Ni5O8 [#216] by GGA-PBEsol -> magnetic moment per atom 0.00 μ_B/atom
Cs2FeF5 [#123] by DFT-LDA -> magnetic moment per atom 0.00 μ_B/atom
MnIrO4 [#10], +2% biaxial strain in the (100) plane, other dimensions held by HSE06 hybrid DFT (remark: doubtful) -> magnetic moment per atom 0.33 μ_B/atom
WCr2PtC [#123], +0.5% biaxial strain in the (001) plane by r²SCAN+rVV10 -> magnetic moment per atom 0.00 μ_B/atom
MnRu5Ga4 [#123], on the lattice of MnCo5Ga4 by optB86b-vdW -> magnetic moment per atom 0.21 μ_B/atom
Ti3IrCo2 [#164], +2% uniaxial strain along [1-100] by GGA-PBEsol -> magnetic moment per atom 0.38 μ_B/atom
CaCdMn8As4 [#10] by r2SCAN meta-GGA (remark: doubtful: the cells may be in different spin or electronic states, so their differences needn't come from the stated change) -> magnetic moment per atom 2.34 μ_B/atom
Heusler FeCo2Ga, +1.6% biaxial strain in the (001) plane by mBEEF -> magnetic moment per atom 1.26 μ_B/atom; vs experiment: unstrained FeCo2Ga (Fm-3m): saturation moment per atom = 1.26 μB
Hf2MnAu9 [#123], on the lattice of Nb2MnAu9 by optPBE-vdW -> magnetic moment per atom 0.38 μ_B/atom
Ca2AlCrF10 [#2] by AM05 -> magnetic moment per atom 0.21 μ_B/atom
FeMoF6 [#148], on the lattice of CuMoF6 by MS-B86bl -> magnetic moment per atom 0.83 μ_B/atom
NbTa3Co7Cu [#156] by r2SCAN meta-GGA -> magnetic moment per atom 0.83 μ_B/atom